Simulation summary

The (010) surface of Ga4N3As in Cm (5.0 Å film) was studied in HSEsol, where its computed minimum vertical band gap equals 1.789 eV.
Within HSE06, ilmenite-type zinc metagermanate in R-3 is found to have a computed minimum vertical band gap of 4.631 eV.
Within HSE06, a neutral missing cesium atom (VCs) in Cs1 Rb1 S2 in Imm2 (simulation box of 32 atoms) is found to have a computed width of the largest electronic gap close to EF of 2.553 eV, a total magnetization of the cell of 1 μ_B and a maximum local spin moment of 0.098 μ_B.
A (100) slab of Fe2 Ni5 Pt2 (film thickness ~12 Å, plane indexed on the ordered lattice, Mn replacing the outermost Ni atoms) was studied in HSE06, where its work function Φ equals 4.47 eV.
As measured, VMoO5 (P4/n) has an ordered moment of 0.41 μB (for V, 2 K, neutron powder diffraction). vanadyl molybdate (VMoO5) in P4/n was studied in HSE06, where its computed ε(lowest unoccupied) − ε(highest occupied) equals 2.463 eV and its maximum local spin moment equals 0.767 μ_B.
Within rMS-RPBEl, C3 Nb2 Ta1 Ti1 (11-20) in R3m (film 7.8 angstroms in thickness) is found to have a work function Φ of 3.33 eV.
As measured, bulk ScNbO4 (monoclinic wolframite-type, P2/c) has a band gap of 4.8 eV (powder, UV-vis diffuse reflectance). Within HSE06, the (010) surface of ScNbO4 in C2/c (10.5 Å film) (remark: doubtful: the cells may differ in a second way, such as a distortion that only some of them made, so their differences needn't come from the stated change) is found to have a computed VBM–CBM gap of 5.01 eV.
Ag4 Cu1 (101) in I4/m (film 10.0 angstroms in thickness) was studied in HSE06 (remark: doubtful), where its average DOS within approximately ±0.2 eV of the Fermi level equals 0.277 states/eV per atom.
A neutral missing calcium atom (VCa) (16-fold site) in Al2 Ca3 Pt7 in C2/m (pure-element reservoirs, 36-atom supercell) was studied in AM05 (remark: doubtful: it includes the strain energy of another functional's geometry), where its ΔEf equals 2.73 eV.
Within EV93, C2 N2 Nb1 Ta3 in P-6m2 is found to have an average DOS within approximately ±0.4 eV of the Fermi level of 0.512 states/eV per atom.
Ba2 O6 Ru1 Ti1 in Cmmm was studied in r²SCAN, where its average DOS within approximately ±0.4 eV of the Fermi level equals 0.180 states/eV per atom, its near-EF spin polarization equals -78.83 % and its maximum local spin moment equals 1.228 μ_B.
A neutral missing iodine atom (VI) (site 2 of 3) in Ag1 I5 Na4 in R-3m (simulation box of 30 atoms) was studied in TM (remark: doubtful), where its total magnetization of the cell equals 0.125 μ_B and its maximum local spin moment equals 0.003 μ_B.
Within HISS, a neutral missing zirconium atom (VZr) in Ca1 Pd9 Zr2 in P4/mmm (simulation box of 24 atoms) is found to have an average DOS within approximately ±0.4 eV of the Fermi level of 0.337 states/eV per atom.
Within HSE06, zirconium substituting for hafnium (ZrHf) in Cu1 Hf4 Ir3 in I4/mmm (12.5% Zr doping) is found to have an average DOS within approximately ±0.4 eV of the Fermi level of 0.418 states/eV per atom.
Ge1 Ni4 Si1 Sr2 in P-3m1 was studied in PBEsol, where its K0 equals 82 GPa.
Experiment gives TlBr (Pm-3m) a volume of 31.52 Å³/atom (diffraction). Within PBEsol, thallium(I) bromide (TlBr) in P63/mmc is found to have an atomic volume of 35.1 Å^3/atom.